formula & symmetry & system & method & remark & result & observed \\
\hline
rutile GeO2 & P42/mnm & - & HSE & - & computed widest band gap in the vicinity of the Fermi level 3.551 eV; computed gap between the highest occupied and lowest unoccupied levels 3.551 eV & band gap = 4.68 eV (rutile, 10 K, optical absorption) \\
CGe₂O₂ & I-4m2, tetragonal & neutral vacancy on the Ge sublattice (V_Ge), calculated in a cell of 25 atoms & HSE06@PBE & doubtful & computed widest band gap in the vicinity of the Fermi level 1.378 eV & - \\
ordered Ge₀.₂₅Si₀.₇₅ & Pmma, orthorhombic & - & GFN1-xTB (tight binding) & - & computed widest band gap in the vicinity of the Fermi level 0.334 eV; computed gap between the highest occupied and lowest unoccupied levels 0.334 eV & - \\
Pb₄S₄SnTe & Cm, monoclinic & neutral O at an interstitial site (Oᵢ), calculated in a cell of 30 atoms & SCAN & - & computed widest band gap in the vicinity of the Fermi level 0.306 eV; computed gap between the highest occupied and lowest unoccupied levels 0.306 eV & - \\
SnSiO4 & I41/amd & - & GGA-PBEsol & - & computed widest band gap in the vicinity of the Fermi level 1.872 eV; computed gap between the highest occupied and lowest unoccupied levels 1.872 eV & - \\
BiSb₃Se₃Te₃ & Cm, monoclinic & - & HSE06@PBE & - & computed widest band gap in the vicinity of the Fermi level 0.354 eV; computed gap between the highest occupied and lowest unoccupied levels 0.354 eV & - \\
Ga3P3H2 & R3m & - & HSE06@PBE & - & computed widest band gap in the vicinity of the Fermi level 2.247 eV; computed gap between the highest occupied and lowest unoccupied levels 2.247 eV & - \\
MoS₆Se₂W₃ & Cm, monoclinic & neutral vacancy on the S sublattice (V_S) (site 5 of 6), calculated in a cell of 36 atoms & HSE06@PBE & - & computed widest band gap in the vicinity of the Fermi level 0.928 eV; computed gap between the highest occupied and lowest unoccupied levels 0.928 eV & - \\
Hf3ZrO8 & I-42m & neutral Zr-on-Hf antisite (site 2 of 2), 48-atom cell & r²SCAN & - & computed widest band gap in the vicinity of the Fermi level 4.973 eV; computed gap between the highest occupied and lowest unoccupied levels 4.973 eV & - \\
GeSb₂SeTe₃ & R3m, rhombohedral & - & GGA-PBEsol & - & computed widest band gap in the vicinity of the Fermi level 0.245 eV; computed gap between the highest occupied and lowest unoccupied levels 0.245 eV & - \\
Ga2CS & R3m & - & SCAN & - & computed widest band gap in the vicinity of the Fermi level 1.179 eV; computed gap between the highest occupied and lowest unoccupied levels 1.179 eV & - \\
α-TiNBr & Pmmn & neutral H interstitial, 24-atom cell & PBE+D3(BJ) & doubtful & computed widest band gap in the vicinity of the Fermi level 0.745 eV & - \\
2H-SiC & P63mc & As substituting for C, 1 in 24 & PBEsol+D3(BJ) & - & computed widest band gap in the vicinity of the Fermi level 1.838 eV; computed gap between the highest occupied and lowest unoccupied levels 0.000 eV & undoped SiC (2H, P63mc): band gap = 3.3 eV (indirect) \\
Al₄As₃GaSb₂ & Cm, monoclinic & neutral Al interstitial (Alᵢ), calculated in a cell of 30 atoms & r²SCAN+D3(BJ) & - & computed widest band gap in the vicinity of the Fermi level 0.499 eV; computed gap between the highest occupied and lowest unoccupied levels 0.000 eV & - \\
ClCsITl & P4mm, tetragonal & neutral vacancy on the Cs sublattice (V_Cs), calculated in a cell of 32 atoms & DFT-LDA & - & computed widest band gap in the vicinity of the Fermi level 2.384 eV; computed gap between the highest occupied and lowest unoccupied levels 0.000 eV & - \\
Sb2S3 & - & I substituting for S (6-fold site) in a sheet, under -0.5% of biaxial strain in its plane, 16.7% I & PBE+D3 & - & computed widest band gap in the vicinity of the Fermi level 0.389 eV; computed gap between the highest occupied and lowest unoccupied levels 0.000 eV & - \\